First-principles data

PBE0@PBE run on 14H-CSi, biaxial ε∥ = -0.75%, (10-10) plane finished: theoretical smallest direct gap = 4.597 eV [experiment: unstrained CSi (cubic, F-43m): smallest direct gap = 6.0 eV (300 K)]
DFT-PBE run on CNTaTi (space group #8) (remark: doubtful: it includes the strain energy of another functional's geometry) finished: formation energy = -1.16 eV per atom
DFT-PBEsol run on PtSe2, two-dimensional (2D) nanosheet, uniaxial strain of +1% in the sheet plane, transverse to the shortest primitive vector, no Poisson relaxation (remark: without LO-TO splitting) finished: highest zone-center phonon frequency = 230 cm⁻¹
DFT-PBE run on BiLi2NbO6 (space group #146), biaxial ε∥ = +3.6%, (0001) plane finished: strain normal to the (0001) plane = -0.776 %
rVV10 run on ordered GaTe0.25Se0.25S0.5 (space group #156) finished: elastic constant C33 = 37.78 GPa, elastic constant C44 = 9.85 GPa, Poisson's ratio (Hill average) = 0.261
DFT-PBE run on IrMn3 (space group #194) finished: volume = 11.7 Å³ per atom
DFT-r2SCAN run on As2In3LiSe2 (space group #115) finished: volume = 27.3 Å³ per atom
DFT-PBEsol run on ordered Zr0.5Ti0.5O2 (space group #30) finished: lattice constant a = 5.008 Å, lattice constant b = 4.815 Å, lattice constant c = 5.592 Å, density = 5.002 g/cm³, mean distance to the nearest neighbour = 1.910 Å [experiment: Zr0.5Ti0.5O2 (orthorhombic, Pbcn): density = 5.15 g/cm³ (theoretical density from unit cell)]
SCAN run on As2CaNi2 (space group #139) finished: density of states within about 0.2 eV of the Fermi level = 0.484 states/eV per atom
DFT-PBEsol run on H2NbSc (space group #47), uniaxial strain ∥ [100]: +2.4%, transverse dimensions constant (remark: doubtful) finished: mean Fermi velocity = 3.090 10⁵ m/s
DFT-PBEsol run on FeLaO4Zn (space group #160) finished: formation energy = -2.05 eV per atom
MACE-MPA-0 (machine-learned potential) run on magnesite (CMgO3), biaxial ε∥ = -1.5%, (11-20) plane finished: volume = 9.5 Å³ per atom [experiment: unstrained CMgO3 (R-3c): volume = 9.32 Å³/atom (diffraction)]
rev-vdW-DF2 run on O8P2SiW (space group #6) finished: mean distance from the P site to its 4 nearest neighbours = 1.775 Å
r2SCAN+D3(BJ) run on SnSSe, sheet, +1.5% biaxial strain in its plane (remark: doubtful) finished: ionization potential = 6.53 eV
DFT-PBE run on ordered InTe0.5Se0.5, two-dimensional (2D) nanosheet (remark: doubtful) finished: ionization potential = 5.45 eV
PBEsol+D3 run on L12 LaSn3 (space group Pm-3m) (remark: doubtful) finished: density of states within about 0.2 eV of the Fermi level = 0.567 states/eV per atom, mean Fermi velocity = 6.440 10⁵ m/s